Calculated properties

hybrid DFT (HSE06) predicts that PtGeS (Pca21) has a calculated Eg^dir of 2.01 eV and a calculated band gap including spin-orbit coupling of 1.45 eV. r²SCAN+rVV10 gives BaPd2Al3 (Cmcm, no. 63) an atomic volume of 20 Å^3/atom. DFT (r2SCAN) predicts that MgCu2-type ScNi2 has an equilibrium crystal shape (ECS) elongation of 1, a Wulff shape flatness of 1, an average surface energy of the equilibrium crystal shape of 2.077 J/m², an E_f of a 5 nm nanoparticle of -0.277 eV per atom and an equilibrium morphology sphericity of 0.99. r²SCAN+rVV10 predicts that Cr3Si-type V3Ni has a formation energy from the elements of -0.2 eV per atom. DFT (r2SCAN) predicts that the (107) face of niobium monophosphide (NbP) (I41md, no. 109) has a surface energy γ of 2.4 J/m². DFT (r2SCAN) predicts that Zr4SiC3 (10-10) (P63/mmc, no. 194) has a work function Φ of 3.3 eV. r²SCAN+rVV10 predicts that Bi3SbS6 (Pmc21, no. 26) has a theoretical density of 6.26 g/cm^3, an energy relative to competing phases of 3 meV/atom and a cohesive energy per atom of 3.31 eV per atom. DFT (r2SCAN) predicts that filled β-Mn-type Mo3Ni2N has a theoretical density of 9.65 g/cm^3, an energy relative to competing phases of -47 meV/atom, a cohesive energy per atom of 5.44 eV per atom and a total DOS at the Fermi energy of 0.39 per eV per atom. RPBE predicts that Sr2NiGe3 (111) (Fmmm, no. 69) has a DFT-RPBE adsorption energy E_ads of N of 0.35 eV. r²SCAN+rVV10 predicts that h-magnesium monoxide (P63/mmc, no. 194) has an atomic volume of 11 Å^3/atom. Experimentally, MgO (Fm-3m) has a volume of 9.34 Å³/atom (296 K, diffraction). r²SCAN+rVV10 predicts that LiGaMo2O8 (P-1) has an atomic volume of 13 Å^3/atom. Experimentally, it has a volume of 12.93 Å³/atom (293 K, diffraction). r²SCAN+rVV10 predicts that AgCuZnSnTe4 (I-4, no. 82) (temperature: 300) has a κL along the highest-κ direction at room temperature (r2SCAN, BTE) of 3.54 W/m·K, an average LTC at room temperature excluding isotope scattering, from r2SCAN Boltzmann transport calculations of 3.41 W/m·K, a relative weight of four-phonon processes in the scattering of heat-conducting phonons at room temperature (r2SCAN Boltzmann transport) of 20.8 %, a phonon mean free path at which the normalized cumulative κL reaches 0.5 (BTE with r2SCAN, T = 300 K) of 89.7 nm, an a-axis lattice thermal conductivity at room temperature (r2SCAN, phonon BTE) of 3.54 W/m·K and a κph(300 K) parallel to b from the Peierls–Boltzmann equation at the r²SCAN level of 3.54 W/m·K. hybrid DFT (HSE06) gives lithium trichlorostannate (LiSnCl3) (R3c, no. 161) a calculated E_gap of 4.6 eV. r²SCAN+rVV10 predicts that the (110) surface of CdSb2 (I4122) (remark: may be polar) has a surface energy γ of 0.7 J/m². DFT (r2SCAN) gives TiGe15Te8Se8 (P1, no. 1) a theoretical density of 5.63 g/cm^3, an energy relative to competing phases of 116 meV/atom and a cohesive energy per atom of 3.29 eV per atom. DFT (r2SCAN) predicts that RuRh7 (Fm-3m, no. 225) has a B0 of 290 GPa. RPBE gives RhInSb (111) (F-43m, no. 216) a DFT-RPBE adsorption energy E_ads of H of -0.12 eV, a ΔE_OH* (RPBE) of 0.28 eV and a DFT-RPBE adsorption energy of atomic hydrogen minus that of OH of -0.40 eV. DFT (r2SCAN) predicts that orthorhombic perovskite strontium zirconium oxide (Pnma, no. 62) has a theoretical density of 5.43 g/cm^3, an energy relative to competing phases of -38 meV/atom and a cohesive energy per atom of 6.78 eV per atom. As measured, it has a density of 5.45 g/cm³. DFT (r2SCAN) gives NdCr2Ge2N (P4/mmm, no. 123) (remark: 4f moments left out) a largest local moment of 2.37 Bohr magnetons, a magnetization of 0.00 T, a magnitude of the spin polarization at the Fermi level of 0.00 % and an energy of the lowest non-ferromagnetic order relative to the ferromagnetic state of -145 meV per magnetic atom. DFT (r2SCAN) predicts that interstitial H in Cu3Si (P63/mmc) has a H binding energy (one added atom) of -0.79 eV, a partial atomic volume of a single added H atom of 3.1 Å^3 and a change in total magnetic moment of the cell on adding one H atom of 0.00 Bohr magnetons. hybrid DFT (HSE06) gives Ca4ZrTi3O12 (P-1, no. 2) a formation energy from the elements of -3.3 eV per atom. r²SCAN+rVV10 gives Cd2ZnSe2S (Cmc21, no. 36) a theoretical density of 5.31 g/cm^3, an energy relative to competing phases of 22 meV/atom and a cohesive energy per atom of 2.91 eV per atom. DFT (r2SCAN) gives TmRu2Ge2 (I4/mmm) (remark: 4f moments left out) a magnetization M of 0.0 μ_B/atom. DFT (r2SCAN) predicts that Cu2HgSiTeS3 (Cm) has a B0 of 69 GPa. G₀W₀@r²SCAN gives silver(I) hexafluoroarsenate (AgAsF6) (R-3, no. 148) a calculated G0W0 band gap of 6.49 eV. r²SCANh predicts that SrPtTeO6 (P312) has an atomic volume of 14 Å^3/atom. r²SCAN+U+rVV10 gives AgVI3 (C2/m, no. 12) a rigidity modulus of 8 GPa and an E of 22 GPa. GW (G₀W₀@HSE06) predicts that Ba3RuO7 (P4/mbm) (start: HSE06) has a calculated E_gap of 0.4 eV. r²SCAN+rVV10 predicts that AlSiSe (R-3m, no. 166) has a magnetization M of 0.0 μ_B/atom. vdW-DF-cx predicts that 1T-Nb2CS2 (P-3m1) has a theoretical density of 5.54 g/cm^3, an energy relative to competing phases of 10 meV/atom and a total DOS at the Fermi energy of 0.27 per eV per atom. r²SCAN+rVV10 gives NiAs-type cobalt monoarsenide (remark: the magnetic order is undecided) a largest local moment of 0.45 Bohr magnetons, a magnetization of 0.00 T, a magnitude of the spin polarization at the Fermi level of 0.00 % and an energy of the lowest non-ferromagnetic order relative to the ferromagnetic state of -3 meV per magnetic atom. DFT (r2SCAN) predicts that Ca2HfO4 (Pbam) has a hole polaron level above the VBM of 1.47 eV and an EST (hole) of 0.45 eV.